LDA predicts that InNaO (P4/mmm) has a DOS within ~0.2 eV of EF of 0.213 states/eV per atom, a ⟨vF⟩ of 5.755 10⁵ m/s, a shear modulus (VRH average) of 43.55 GPa, an aggregate Young's modulus Y (VRH) of 107.0 GPa, an elastic tensor component C11 of 94.06 GPa and an elastic tensor component C12 of 31.59 GPa.
r2SCAN+rVV10 predicts that LiTi3O6 (P-3m1) has a DOS within ~0.2 eV of EF of 0.537 states/eV per atom, a spin polarization near the Fermi level of 82.43 % and a highest spin magnetic moment among all atomic sites of 0.442 Bohr magnetons.
revPBE gives body-centered cubic Mo a DOS within ~0.2 eV of EF of 0.640 states/eV per atom and a ⟨vF⟩ of 7.614 10⁵ m/s.
PBE gives ordered Sn0.5Ge0.5 (C2/m, no. 12) (under biaxial strain of +4.5% in the (010) plane, other dimensions fixed) a DOS within ~0.2 eV of EF of 0.515 states/eV per atom, a strain energy per atom of 34.41 meV per atom and an average in-plane stress (tensile positive) of 4.303 GPa.
rev-vdW-DF2 predicts that WReS4 (P-6m2, no. 187) has a DOS within ~0.2 eV of EF of 0.542 states/eV per atom, a spin polarization near the Fermi level of 14.73 % and a highest spin magnetic moment among all atomic sites of 0.405 Bohr magnetons.
r2SCAN predicts that W3GaN (Pm-3m, no. 221) has a DOS within ~0.2 eV of EF of 0.474 states/eV per atom.
PBEsol gives NbC (P-6m2) a DOS within ~0.2 eV of EF of 0.834 states/eV per atom and a ⟨vF⟩ of 3.600 10⁵ m/s.
PBE+rVV10L gives FeMn3Zn4 (P4/mmm, no. 123) (+2% (001) biaxial strain) a DOS within ~0.2 eV of EF of 0.610 states/eV per atom, a spin polarization near the Fermi level of -40.71 % and a highest spin magnetic moment among all atomic sites of 2.891 Bohr magnetons.
SCAN predicts that Th2BiN2 (I4/mmm, no. 139) (pressure: 1 GPa) has a DOS within ~0.2 eV of EF of 0.166 states/eV per atom.
PBE gives NbWSe2Te2 (P3m1, no. 156) a DOS within ~0.2 eV of EF of 0.559 states/eV per atom.
PBE gives CoPt2NiSi4 (Pm, no. 6) a DOS within ~0.2 eV of EF of 0.306 states/eV per atom.
PBEsol gives CoNiAl2 (Cmmm, no. 65) (-0.5% (001) biaxial strain) a DOS within ~0.2 eV of EF of 0.653 states/eV per atom, a strain energy per atom of 0.494 meV per atom and an average in-plane stress (tensile positive) of -1.092 GPa.
PBEsol gives Au5Ga (R32, no. 155) (+2% (11-20) biaxial strain) a DOS within ~0.2 eV of EF of 0.332 states/eV per atom and an average in-plane stress (tensile positive) of 1.514 GPa.
SCAN predicts that GeZrSnS6 (P3m1, no. 156) (at the lattice parameters of HfZrSnS6) has a DOS within ~0.2 eV of EF of 0.527 states/eV per atom.
PBEsol predicts that CaCu5-type LaCu5 has a DOS within ~0.2 eV of EF of 0.676 states/eV per atom.
r2SCAN predicts that HfTi2V2N5 (Immm, no. 71) ([100]–[001] shear strain: +1.5%) has a DOS within ~0.2 eV of EF of 0.626 states/eV per atom.
revPBE predicts that Ta2Cr3CN4 (Amm2) has a DOS within ~0.2 eV of EF of 0.425 states/eV per atom, a spin polarization near the Fermi level of 1.92 % and a highest spin magnetic moment among all atomic sites of 0.397 Bohr magnetons.
r2SCAN predicts that Ta2SiGe3 (Amm2) (on the lattice of W2SiGe3) has a DOS within ~0.2 eV of EF of 0.249 states/eV per atom.
r2SCAN predicts that orthorhombic WB (pressure: 5 GPa) has a DOS within ~0.2 eV of EF of 0.365 states/eV per atom, a ⟨vF⟩ of 7.126 10⁵ m/s and a temperature of fusion (T_fus) of 2864 K. Experimentally, WB (β, orthorhombic, Cmcm) at ambient pressure has a melting point of 2665 °C.
TPSS gives D023 HfAl3 (+2% (110) biaxial strain) a DOS within ~0.2 eV of EF of 0.280 states/eV per atom.
PBE predicts that OsFeSb3As (Pm) (remark: doubtful) has a DOS within ~0.2 eV of EF of 0.228 states/eV per atom.
LDA predicts that γ-CuTi-type TiAg (uniaxial [100] strain of +1.5%) has a DOS within ~0.2 eV of EF of 0.414 states/eV per atom, a ⟨vF⟩ of 4.443 10⁵ m/s, a strain energy per atom of 1.284 meV per atom and a stress along the uniaxial loading direction (positive for tension) of 1.795 GPa.
r2SCAN+SOC predicts that Ti2TaCu3 (P3m1, no. 156) has a DOS within ~0.2 eV of EF of 0.947 states/eV per atom.
PBE gives an ultrathin sheet of VPbPCl (remark: doubtful) a DOS within ~0.2 eV of EF of 0.342 states/eV per atom.
WC predicts that LuNi5 (P6/mmm) (+1.2% biaxial strain in the (11-20) plane) has a DOS within ~0.2 eV of EF of 1.007 states/eV per atom, a spin polarization near the Fermi level of -28.04 % and a highest spin magnetic moment among all atomic sites of 0.353 Bohr magnetons.
PBEsol gives Au (Im-3m, no. 229) a DOS within ~0.2 eV of EF of 0.281 states/eV per atom, a ⟨vF⟩ of 14.03 10⁵ m/s, an elastic tensor component C11 of 165.4 GPa, an elastic tensor component C12 of 175.4 GPa and an elastic tensor component C44 of 70.75 GPa.
PBEsol gives FeB-type LaSi (pressure: 2 GPa) a DOS within ~0.2 eV of EF of 0.881 states/eV per atom and a temperature of fusion (T_fus) of 1735 K. Measurements on LaSi (Pnma) at ambient pressure find a melting point of 1893 K (polycrystal, differential thermal analysis).
r2SCAN+rVV10 gives Zr2CrSi6 (C222) (remark: doubtful: the average over energy may be far from the value at the Fermi level itself, and can even change the other way) a DOS within ~0.2 eV of EF of 0.304 states/eV per atom.
PBE predicts that β-FeB (Pnma, no. 62) (+1.2% (001) biaxial strain) has a DOS within ~0.2 eV of EF of 0.798 states/eV per atom, a spin polarization near the Fermi level of -70.68 %, a highest spin magnetic moment among all atomic sites of 1.251 Bohr magnetons and an average in-plane stress (tensile positive) of 5.874 GPa. Experiment gives unstrained FeB (Pnma) an ordered moment of 1.1 μB (for Fe, 4 K, magnetisation).
PBE gives InAlTe3 (P63/mmc, no. 194) (remark: doubtful) a DOS within ~0.2 eV of EF of 0.134 states/eV per atom.
optB88-vdW gives WP2 (C2/m) a DOS within ~0.2 eV of EF of 0.272 states/eV per atom.
WC predicts that CoPdSi (F-43m, no. 216) has a DOS within ~0.2 eV of EF of 0.620 states/eV per atom and a ⟨vF⟩ of 4.320 10⁵ m/s.